We ran DFT (PBEsol) on NaCl-type barium telluride (-4.5% strain along [111], no Poisson relaxation) (remark: without LO-TO splitting) and found that its top zone-centre optical mode is 106 1/cm. When SnGe in #186 (+2.4% [0001] uniaxial strain) is calculated with GFN1-xTB (tight binding) (remark: without LO-TO splitting), the top zone-centre optical mode is 232 1/cm. We ran PET-OMat-S (machine-learned potential) on Sn3P4 in #176 (remark: without LO-TO splitting) and found that its top zone-centre optical mode is 355 1/cm. We ran DFT (PBEsol) on CdZnTe2 in #156 (remark: without LO-TO splitting) and found that its top zone-centre optical mode is 175 1/cm. When Hf2RuNb2N5 in #160 is calculated with PET-OMat-S (machine-learned potential) (remark: without LO-TO splitting), the top zone-centre optical mode is 611 1/cm. When hafnium titanate in #7 is calculated with PET-OMat-S (machine-learned potential) (remark: without LO-TO splitting), the top zone-centre optical mode is 758 1/cm. When Mn2PtNi in #47 is calculated with PET-OMat-S (machine-learned potential) (remark: without LO-TO splitting), the top zone-centre optical mode is 267 1/cm. When BaHfAg2Sb4 in #99 is calculated with PET-OMAD-S (machine-learned potential) (remark: without LO-TO splitting), the top zone-centre optical mode is 153 1/cm. When CoZnSn8 in #21 is calculated with PET-OMat-S (machine-learned potential) (remark: without LO-TO splitting), the top zone-centre optical mode is 184 1/cm. We ran DFT (PBEsol) on B2 TiRu (remark: without LO-TO splitting) and found that its top zone-centre optical mode is 230 1/cm. When unstrained GeO2 (rutile-type, P42/mnm) is measured, the highest zone-centre phonon is 873 cm⁻¹ (300 K, micro-Raman spectroscopy). When rutile germanium dioxide (biaxial ε_∥ = +2.4%, (001) plane) is calculated with MACE-MPA-0 (machine-learned potential) (remark: without LO-TO splitting), the top zone-centre optical mode is 741 1/cm. When a 2D form of phosphorus (biaxial strain ε_∥ = +1.6%) is calculated with DFT (PBE) (remark: without LO-TO splitting), the top zone-centre optical mode is 447 1/cm. We ran AM05 on PbCu2S2 in #139 (remark: without LO-TO splitting) and found that its top zone-centre optical mode is 291 1/cm. When RuNbO4 in I-4m2 is calculated with SevenNet-l3i5 (machine-learned potential) (remark: without LO-TO splitting), the top zone-centre optical mode is 508 1/cm. We ran MACE-MPA-0 (machine-learned potential) on Be5CoO6 in #8 (remark: not the ground state; without LO-TO splitting) and found that its top zone-centre optical mode is 860 1/cm. When InGaAlAs3 in #156 is calculated with DFT (PBE) (remark: without LO-TO splitting), the top zone-centre optical mode is 348 1/cm.